{"formula": "Ba2HfSe4", "sg": "I4/mmm", "xc": "PBEsol+D3(BJ)", "Debye temperature from elastic constants [K]": 224.2}
{"formula": "ZnMgTe2", "sg": "No. 26", "case": "under biaxial strain of -2.4% in the (100) plane", "xc": "DFT (PBEsol)", "lowest zone-center optical phonon frequency (negative if imaginary) [1/cm]": 33.84, "⟨ε∞⟩": 7.071, "directionally averaged long-wavelength refractive index": 2.659}
{"formula": "TiSiO4", "sg": "No. 119", "xc": "HSE06 hybrid DFT", "remark": "doubtful", "hole effective mass (harmonic mean over directions) [m_0]": 1.573}
{"formula": "AlNaSe2", "sg": "No. 15", "case": "under biaxial strain of -1.6% in the (001) plane", "xc": "DFT (PBEsol)", "V/N [Å³/atom]": 23.5}
{"formula": "GaN", "expt.": "formation enthalpy = -160 kJ/mol, or -0.81 eV/atom (298 K, thermochemical tables)", "xc": "DFT (PBEsol)", "formation energy from the elements [eV atom⁻¹]": -0.61}
{"formula": "CoIrMoW", "sg": "No. 47", "xc": "HSE06 hybrid DFT", "remark": "doubtful: a missing or small moment may come from starting with too little spin, or none", "mean density of states in a window of roughly ±0.2 eV centred on EF [states/eV per atom]": 0.378, "average electron speed at the Fermi level [10⁵ m/s]": 8.055}
{"formula": "VMgBr4", "sg": "No. 10", "xc": "SCAN0", "largest local spin magnetic moment μ_spin [Bohr magnetons]": 2.696}
{"formula": "Ta3MoSi2", "sg": "Fmm2", "xc": "DFT (PBEsol)", "remark": "without LO-TO splitting", "highest-frequency Γ mode without LO–TO splitting [1/cm]": 444}
{"formula": "GaCdIr2", "sg": "No. 65", "xc": "DFT (PBEsol)", "mean density of states in a window of roughly ±0.4 eV centred on EF [states/eV per atom]": 0.451, "maximum zone-centre phonon frequency ω_max of the modelled cell [1/cm]": 236.4}
{"formula": "AuNb3", "sg": "No. 223", "xc": "DFT-LDA", "mean density of states in a window of roughly ±0.4 eV centred on EF [states/eV per atom]": 1.133}
{"formula": "Nb3C2", "sg": "R3m", "case": "on the lattice of Zr3C2", "xc": "DFT (PBEsol)", "ρλ along the c-axis [10⁻¹⁶ Ω m²]": 16.34}
{"formula": "TlAlPAs", "sg": "R3m", "xc": "HSE06 hybrid DFT", "average electron effective mass [m_0]": 0.05}
{"formula": "RbH2PO3S", "sg": "No. 8", "xc": "MACE-MPA-0 (machine-learned potential)", "GH [GPa]": 11.35, "aggregate Young's modulus Y (VRH) [GPa]": 29.19, "Poisson's ratio (Hill)": 0.286, "longitudinal wave speed cL in a polycrystal [km s⁻¹]": 3.859, "vt (polycrystal) [km s⁻¹]": 2.114, "Debye temperature from elastic constants [K]": 277.2}
{"formula": "Al2GaScN4", "sg": "No. 65", "xc": "PET-OMat-S (machine-learned potential)", "remark": "without LO-TO splitting", "highest-frequency Γ mode without LO–TO splitting [1/cm]": 725}
{"formula": "Cd5SeTe4", "sg": "No. 160", "xc": "r2SCAN meta-GGA", "V/N [Å³/atom]": 33.9}
{"formula": "IrPt2Zn", "sg": "P4/mmm", "xc": "rMS-RPBEl", "formation energy from the elements [eV atom⁻¹]": -0.16}
{"formula": "RhNbTaTi", "sg": "No. 216", "case": "constrained to the TiTaMoRh lattice", "xc": "DFT (PBEsol)", "electron-phonon coupling strength λ": 0.349, "average distance an electron travels between collisions at room temperature [nm]": 6.234}
{"formula": "Ga5PtZr", "sg": "No. 123", "xc": "r2SCAN meta-GGA", "V/N [Å³/atom]": 17.3}
{"formula": "V2TiC2", "sg": "No. 71", "xc": "r2SCAN meta-GGA", "remark": "without LO-TO splitting", "highest-frequency Γ mode without LO–TO splitting [1/cm]": 696}
{"formula": "TiSc4O4", "sg": "No. 87", "xc": "MACE-MPA-0 (machine-learned potential)", "lowest zone-center optical phonon frequency (negative if imaginary) [1/cm]": 163.2}
{"formula": "wurtzite CdSe", "sg": "No. 186", "xc": "PET-MAD-S 1.6 (machine-learned potential)", "lowest zone-center optical phonon frequency (negative if imaginary) [1/cm]": 40.63}
{"formula": "In4AsBi3", "sg": "No. 25", "xc": "SevenNet-l3i5 (machine-learned potential)", "compression modulus [GPa]": 42}
{"formula": "AlSc2O", "sg": "No. 194", "xc": "r2SCAN meta-GGA", "300 K lattice-scattering resistivity in the basal plane [uOhm cm]": 18.09, "300 K lattice-scattering resistivity along c [uOhm cm]": 59.20, "electron-phonon coupling strength λ": 0.300, "average distance an electron travels between collisions at room temperature [nm]": 7.806}
{"formula": "In2Mg3Ca3", "sg": "No. 189", "xc": "EV93", "remark": "doubtful", "mean density of states in a window of roughly ±0.2 eV centred on EF [states/eV per atom]": 0.589}